Calculated properties

| formula | space group | system | theory | result | lab value |
|---|---|---|---|---|---|
| ThP2O7 | P-1 | - | r2SCAN meta-GGA | formation energy from the elements -2.97 eV per atom | - |
| W₃TeS₅ | Cmc2₁, orthorhombic | - | r²SCAN+rVV10 | modulus of elasticity in shear 38 GPa; Young's modulus (Y) 92 GPa | - |
| La₂NiO₄ | P4₂/ncm, tetragonal | - | HSE06 hybrid DFT | calculated minimum direct band gap 4.00 eV; ρ_calc 6.99 g/cc; decomposition energy ΔE_d (compound minus competing phases) 26 meV/atom | La2NiO4 (Fmmm): density = 7.02 g/cm³ (powder, 298 K, from literature cell parameters, X-ray density) |
| (100)-oriented niobium dioxide bromide surface | P4/n, tetragonal | - | r2SCAN meta-GGA | surface formation energy 0.20 J/m2 | - |
| MgScVO₄ | P4₁22, tetragonal | - | HSE06 hybrid DFT | calculated minimum direct band gap 2.95 eV | - |
| (102)-oriented HfZnSi surface | Pnma, orthorhombic | - | r2SCAN meta-GGA | WF 4.55 eV | - |
| NbGa₂Al | I4̄m2, tetragonal | - | r2SCAN meta-GGA | V/N 15.7 Å³/atom | - |
| ilmenite-type zinc metagermanate | - | - | r²SCAN+rVV10 | formation energy from the elements -1.82 eV per atom | - |
| SrCu₂O₄ | I4₁/a, tetragonal | - | DD-r²SCANH with spin-orbit coupling | DD-r2SCANH minimum direct gap minus fundamental gap 0.00 eV | - |
| Ca20Si8O33(CO3)3 | P1 | - | r2SCAN meta-GGA | decomposition energy ΔE_d (compound minus competing phases) 31 meV/atom | - |
| maximum microcline (KAlSi₃O₈) | - | - | DFT (PBEsol) | V/N 14.1 Å³/atom | - |
| TlI-type silver chloride | Cmcm, orthorhombic | - | rev-vdW-DF2 | V/N 20.2 Å³/atom | AgCl (Fm-3m): volume = 21.33 Å³/atom (diffraction) |
| NiRhBi₄ | Cm, monoclinic | - | r²SCAN+rVV10 | V/N 24.1 Å³/atom | - |
| RhIrP | P4/nmm, tetragonal | - | r2SCAN meta-GGA | V/N 14.1 Å³/atom | - |
| half-Heusler FeTiTe | - | - | r2SCAN meta-GGA | B_0 157 GPa | - |
| BaMgGeO₄ | P6₃, hexagonal | - | r2SCAN meta-GGA | B_0 69 GPa | - |
| (041)-oriented Mg₁₆Sb₈N₂₃F surface | P1, triclinic | - | r2SCAN meta-GGA | surface formation energy 1.44 J/m2 | - |
| Co2TaSi | Fm-3m | - | r2SCAN meta-GGA | formation energy from the elements -0.35 eV per atom | - |
| (100)-oriented CoRuAlSi surface | Pmma, orthorhombic | sites: 1 | RPA, on RPBE's structures | H adsorption energy (RPA) -0.36 eV | - |
| InGeO₃ | P3̄1m, trigonal | - | r2SCAN meta-GGA | net magnetic moment μ 0.00 μ_B/atom | - |
| La4IrO7 | C2/m | (20-1) surface | r2SCAN meta-GGA | r2SCAN molecular adsorption energy of H₂ -0.09 eV | - |
| Tl₂TiO₃ | Pnma, orthorhombic | - | HSE06 hybrid DFT | calculated band gap 2.82 eV | - |
| (110)-oriented rhenium tribromide surface | P2₁/m, monoclinic | slab: large | the study of adsorption in HSE06+D4 (starting from r²SCAN+rVV10's structures) | HSE06-D4 adsorption energy of CO -0.43 eV | - |
| La3PbC | Pm-3m | (211) surface | r²SCAN+rVV10 | surface formation energy 1.07 J/m2 | - |
| Zr₃Pt₂C₂ | R3̄m, rhombohedral | - | r2SCAN meta-GGA | modulus of elasticity in shear 67 GPa; Young's modulus (Y) 180 GPa | - |
| gallium(III) sulfide | I4̄2d, tetragonal | - | DD-RSH-CAM with spin-orbit coupling | calculated band gap 3.23 eV | Ga2S3 (Cc): band gap = 3.2 eV |
| BiAs₃O₆ | P1̄, triclinic | - | HSE06 hybrid DFT | formation energy from the elements -1.16 eV per atom | - |
| ZnGaZrN₃ | P6₃mc, hexagonal | - | HSE06 hybrid DFT | net magnetic moment μ 0.00 μ_B/atom | - |
| phosphorus pentoxide | P321, trigonal | - | r2SCAN meta-GGA | net magnetic moment μ 0.00 μ_B/atom | - |
| wurtzite BeS | P63mc | - | HSE06 hybrid DFT | calculated minimum direct band gap 6.22 eV | - |
| Ce₄Tc₇Ge₆ | Im3̄m, cubic | - | DFT (PBEsol) | net magnetic moment μ 0.00 μ_B/atom | - |
| La₄V₃SiO₁₆ | C2, monoclinic | element: V | PBEsol+U+V | average Hubbard interaction ⟨U⟩ by the linear-response (LR) method 6.77 eV; mean extended Hubbard parameter V for metal–ligand pairs (linear response) 1.51 eV | - |